* Be1 Hg1 S4 Zn2 in R3m: DFT (PBEsol) directionally averaged hole effective mass (harmonic mean) 0.453 m0, Voigt–Reuss–Hill shear modulus 29.95 GPa, Young's modulus E in the Hill approximation 79.26 GPa, C11 111.6 GPa, C12 49.29 GPa
* Cu2SnS3 in Imm2, at 6 GPa: BEEF-vdW V/N 19.5 Å3/atom; vs experimental value: Cu2SnS3 (Cc) at ambient pressure: volume = 20.06 Å³/atom (293 K, diffraction)
* Cu1 S2 Y1 in P2/m: HISS computed direct band gap 2.895 eV
* Cd4S2SeTe in P3m1: DFT (PBEsol) (remark: without LO-TO splitting) highest Γ-point phonon frequency 286 cm-1
* Pb2 S1 Se1 Sn1 Te1 in C2: HSE06 hybrid DFT (remark: doubtful: the cell and its end members may not have kept one structure) energy relative to the composition-weighted average of Pb₂SnSSe₂ and Pb₂SnSTe₂ in their Imm2 forms 13.02 meV per atom
* Au1 V1 in P4/nmm: DFT-LDA (remark: doubtful) C44 46.98 GPa, Hill-averaged Poisson ratio 0.418
* Au1 S3 Sr1 Y1 in Cmcm: r2SCAN meta-GGA V/N 22.9 Å3/atom
* Cu1 In1 Mg1 S4 Zn1 in I4̄, strained +6.75% in shear between [001] and [110]: DFT-LDA energy relative to the unstrained structure 11.33 meV per atom, shear stress 2.634 GPa
* IBr in P21/c: rVV10 (remark: without LO-TO splitting) highest Γ-point phonon frequency 200 cm-1
* Ir1 Pd1 in P6̄m2: r2SCAN meta-GGA DOS within ~0.2 eV of EF 1.685 states/eV per atom, ⟨vF⟩ 3.007 10⁵ m/s, Voigt–Reuss–Hill shear modulus 77.97 GPa, Young's modulus E in the Hill approximation 213.8 GPa, C11 434.2 GPa, C12 221.7 GPa
* As2 B2 In3 P3 in Imm2: MACE-MPA-0 (machine-learned potential) ΔHf 0.08 eV/atom
* Ac1 Na1 Se4 Sr2 in P2/m: DFT (PBEsol) directionally averaged hole effective mass (harmonic mean) 0.709 m0, Voigt–Reuss–Hill shear modulus 25.63 GPa, Young's modulus E in the Hill approximation 64.25 GPa, Γ-point frequency of the computational cell's topmost phonon branch 165.9 cm-1, Hill-averaged Poisson ratio 0.253, polycrystalline longitudinal sound velocity 3.868 km s⁻¹